- SrPbCrNbO₆ (space group F-43m), -2.25% biaxial strain in the (001) plane: PET-OMat-S (machine-learned potential) cell volume per atom 12.6 Å3/atom
- rhombohedral AgBiSe₂: PBE cell volume per atom 25.3 Å3/atom; vs lab value: volume = 24.77 Å³/atom (diffraction)
- LaAgO2 (space group R-3m), -1% uniaxial strain along [0001]: LDA cell volume per atom 18.7 Å3/atom
- TaNb3S8 (space group P3m1): PBE+D3(BJ) cell volume per atom 18.3 Å3/atom
- Ni₃In₂Sb₂ (space group C2/m), +3% biaxial strain in the (001) plane: r2SCAN cell volume per atom 18.7 Å3/atom
- VAl2 (space group P6/mmm): PBE cell volume per atom 14.8 Å3/atom
- AlB₂N₂Sb (space group Cm): rVV10 cell volume per atom 16.2 Å3/atom
- InGa₂PAs₂ (space group Imm2): GFN1-xTB (tight binding) cell volume per atom 24.0 Å3/atom
- tetragonal NbRu, -1.2% uniaxial strain along [110]: PBE cell volume per atom 15.9 Å3/atom; vs lab value: unstrained NbRu (P4/mmm): volume = 15.21 Å³/atom (diffraction)
- CoPd (space group C2/m): PET-OMat-S (machine-learned potential) cell volume per atom 13.3 Å3/atom
- W₂TeO₉ (space group P4/mmm), +2% biaxial strain in the (001) plane: r2SCAN cell volume per atom 14.1 Å3/atom
- Na₆ZnSn₂ (space group C2/m), +3.6% biaxial strain in the (010) plane: PET-OMat-S (machine-learned potential) cell volume per atom 30.7 Å3/atom; vs lab value: unstrained Na6ZnSn2 (C2/m): volume = 28.26 Å³/atom (293 K, diffraction)
- NbMn₂Al (space group Fm-3m), spins ferromagnetic: PBE cell volume per atom 13.5 Å3/atom
- TlBiS₂ (space group R-3m), at 1 GPa: r2SCAN cell volume per atom 26.7 Å3/atom; vs lab value: TlBiS2 (R-3m) at ambient pressure: volume = 26.59 Å³/atom (295 K, diffraction)
- L10 NiZn (space group P4/mmm), -0.5% uniaxial strain along [110]: WC cell volume per atom 11.5 Å3/atom; vs lab value: unstrained NiZn (P4/mmm): volume = 12.19 Å³/atom (diffraction)
- HfZrTi₂O₈ (space group I-4): PBEsol cell volume per atom 10.5 Å3/atom
- Na₄H₃F (space group Pm-3m), -1% uniaxial strain along [110]: PBEsol cell volume per atom 13.3 Å3/atom
- TiSi₂C₃ (space group P3m1): PBEsol cell volume per atom 11.2 Å3/atom
- Sr₂InTaO₆ (space group I4/m): PET-OMat-S (machine-learned potential) cell volume per atom 13.8 Å3/atom; vs lab value: volume = 13.68 Å³/atom (diffraction)
- BaSi (space group Cmcm): PET-OMat-S (machine-learned potential) cell volume per atom 32.0 Å3/atom; vs lab value: volume = 30.97 Å³/atom (diffraction)
- Hg₃SeTe₂ (space group P3m1): PET-OMAD-S+D3(BJ) (machine-learned potential) cell volume per atom 31.5 Å3/atom
- hexagonal close-packed La, -0.8% biaxial strain in the (0001) plane: PBEsol cell volume per atom 34.4 Å3/atom; vs lab value: unstrained La (Fm-3m): volume = 37.30 Å³/atom (diffraction)
- ScZnAlO₄ (space group R3m), +1% biaxial strain in the (0001) plane: r2SCAN cell volume per atom 10.9 Å3/atom
- GaAl₇N₈ (space group Cm): PBEsol cell volume per atom 10.6 Å3/atom
- Ni₃O₄ spinel: PET-OMat-S (machine-learned potential) cell volume per atom 10.3 Å3/atom
- SnGe (space group I-4m2), +0.8% biaxial strain in the (001) plane: r2SCAN cell volume per atom 29.1 Å3/atom
- LuScTa₂O₈ (space group P2), +0.8% biaxial strain in the (001) plane: MACE-MPA-0 (machine-learned potential) cell volume per atom 12.4 Å3/atom
- Cs2Sn4Cl5Br5 (space group Cm), -2.4% uniaxial strain along [100]: PET-OMAD-S (machine-learned potential) cell volume per atom 31.1 Å3/atom
- ZnCd₃S₄ (space group Cm), +1% uniaxial strain along [001]: PBEsol cell volume per atom 23.2 Å3/atom
- InGaScAlO₆ (space group Cm), -1.2% biaxial strain in the (001) plane: PBEsol cell volume per atom 11.6 Å3/atom
- NbPtSe4 (space group P2/m): PBE+D3(BJ) cell volume per atom 21.3 Å3/atom
- YSc2N3 (space group C2/m): PET-OMat-S+D3(BJ) (machine-learned potential) cell volume per atom 12.3 Å3/atom